Computed values

r2SCAN meta-GGA run on Fe7Co3Al10 in #123 finished: shear modulus G = 101 GPa, Young's modulus of elasticity = 246 GPa
r2SCAN+U run on magnesioferrite (MgFe2O4) finished: shear modulus G = 74 GPa, Young's modulus of elasticity = 194 GPa [observed: MgFe2O4 (alloy, Fd-3m): shear modulus = 80.1 GPa (ultrasonics at 300 MPa)]
r2SCAN meta-GGA run on CoNi6Ga in P-6m2 finished: shear modulus G = 94 GPa, Young's modulus of elasticity = 246 GPa
r2SCAN meta-GGA run on Os3TaO8 in Immm finished: shear modulus G = 100.7 GPa, Young's modulus of elasticity = 271 GPa
r2SCAN meta-GGA run on CeOsIr in #74 finished: shear modulus G = 64 GPa, Young's modulus of elasticity = 173 GPa
r2SCAN meta-GGA run on Ta4H3 in #220 finished: shear modulus G = 60 GPa, Young's modulus of elasticity = 166 GPa
r2SCAN+U run on Fr2BiCu3F11 in Cm finished: shear modulus G = 15 GPa, Young's modulus of elasticity = 41 GPa
GGA-PBEsol run on ZrCoRh2 in #123 finished: shear modulus G = 105 GPa, Young's modulus of elasticity = 271 GPa
r2SCAN meta-GGA run on Sr2MnO3 in Pnma finished: shear modulus G = 46 GPa, Young's modulus of elasticity = 118 GPa
r2SCAN meta-GGA run on Hf3CdB4 in #166 finished: shear modulus G = 95.5 GPa, Young's modulus of elasticity = 242 GPa
r2SCAN meta-GGA run on Sc2CrS4 in #141 finished: shear modulus G = 26 GPa, Young's modulus of elasticity = 68 GPa
r2SCAN meta-GGA run on CoCu7 in #225 finished: shear modulus G = 62 GPa, Young's modulus of elasticity = 166 GPa
r2SCAN+U run on Mg3VO4 in #166 finished: shear modulus G = 128 GPa, Young's modulus of elasticity = 307 GPa
r2SCAN+rVV10 run on Zr2SnSe6 in #162 finished: shear modulus G = 19 GPa, Young's modulus of elasticity = 47 GPa
r2SCAN+rVV10 run on Si3O4N2H2 in #121 finished: shear modulus G = 28 GPa, Young's modulus of elasticity = 61 GPa
r2SCAN meta-GGA run on SrHfO3 in #62 finished: shear modulus G = 97 GPa, Young's modulus of elasticity = 243 GPa [observed: shear modulus = 87.9 GPa (orthorhombic perovskite, ceramic, 298 K, 91% dense, ultrasonic pulse-echo), Young's modulus = 194 GPa (perovskite)]
r2SCAN+U run on BaVO3 in #140 finished: shear modulus G = 109 GPa, Young's modulus of elasticity = 266 GPa
r2SCAN meta-GGA run on Y3Co13Al2 in #65 finished: shear modulus G = 52 GPa, Young's modulus of elasticity = 139 GPa
r2SCAN meta-GGA run on NiPdGe in #189 finished: shear modulus G = 54 GPa, Young's modulus of elasticity = 146 GPa
r2SCAN meta-GGA run on BeB3N4 in #215 finished: shear modulus G = 200 GPa, Young's modulus of elasticity = 499 GPa
r2SCAN meta-GGA run on Mn4Ir3Ga in #119 finished: shear modulus G = 85 GPa, Young's modulus of elasticity = 220 GPa
r2SCAN meta-GGA run on Ca3Co5Al2Si5 in Pmm2 finished: shear modulus G = 79 GPa, Young's modulus of elasticity = 193 GPa
r2SCAN+U run on Lu3NiFe2O9 in #9 finished: shear modulus G = 69 GPa, Young's modulus of elasticity = 182 GPa
r2SCAN meta-GGA run on HfBeSi in #194 finished: shear modulus G = 127 GPa, Young's modulus of elasticity = 298 GPa